First-principles data

* AuPbSeF [P4/nmm]: optB88-vdW hole mass (harmonic mean over directions) 0.433 m_e
* SnGe$_3$C$_2$ [P3m1]: DFT-PBEsol volume 17 Å³/atom
* Ti5ZnPb2 [I4/mmm]: BEEF-vdW density of states within about 0.2 eV of the Fermi level 1.212 states/eV per atom
* Zr$_4$Nb$_5$ [P$\bar{3}$m1]: DFT-PBEsol elastic constant C33 216.6 GPa, elastic constant C44 30.15 GPa, Poisson's ratio (Hill average) 0.368, longitudinal speed of sound in a polycrystal 4.782 km/s, transverse speed of sound in a polycrystal 2.187 km/s, elastic Debye temperature 273.4 K
* Ba$_4$SSe$_3$ [Cmmm]: DFT-HSE06 calculated band gap 2.9 eV
* C$_7$H$_6$FN$_3$O$_4$S$_2$ [P1], +2.4% isotropic strain within the (001) plane: rVV10 (remark: doubtful) hole mass (harmonic mean over directions) 8.542 m_e
* PtMn [P4/mmm], +1% isotropic strain within the (100) plane: DFT-PBEsol volume 14 Å³/atom; vs experiment: unstrained PtMn (P4/mmm): volume 13.79 Å³/atom (diffraction)
* Co$_2$Pd$_2$Si [Cmmm]: PET-OMat-S (machine-learned potential) lowest optical phonon at the zone centre (negative if imaginary) 107.3 cm⁻¹
* Ti$_2$PtSe$_6$ [C2/m], pressure: 6 GPa: r²SCAN+rVV10 density of states within about 0.2 eV of the Fermi level 0.133 states/eV per atom
* trirutile Ta$_2$VO$_6$: DFT-HSE06 (remark: not the ground state) calculated band gap 1.5 eV
* Mg8SSe7 [P3m1], -3% biaxial strain in the (0001) plane: DFT-r2SCAN mean electron mass 0.23 m_e
* Sr$_2$Co$_2$O$_5$ [P4/mmm]: CHGNet 0.3.0 (machine-learned potential) volume 13 Å³/atom; vs experiment: Sr2Co2O5 (Ima2): volume 13.36 Å³/atom (diffraction)
* PbCoS$_2$ [P4/nmm], opposite spins on successive (110) layers: DFT-r2SCAN (remark: doubtful) largest spin moment on one atom 1.343 μB
* Pb$_5$Ge$_2$Sn$_3$ [Imm2]: DFT-PBEsol volume 35 Å³/atom
* BaCu$_2$InSe$_3$S [Cm], -3% strain applied along the [010] axis: PET-MAD-S 1.6 (machine-learned potential) energy relative to the unstrained cell 3.962 meV/atom, uniaxial stress, positive in tension -1.666 GPa
* BaInSn$_4$ [Immm]: DFT-r2SCAN reflectance at 589 nm 67.41 %, refractive index at 589 nm 2.546, extinction coefficient at 589 nm 4.321, refractive index at 193 nm 0.613, extinction coefficient at 193 nm 2.018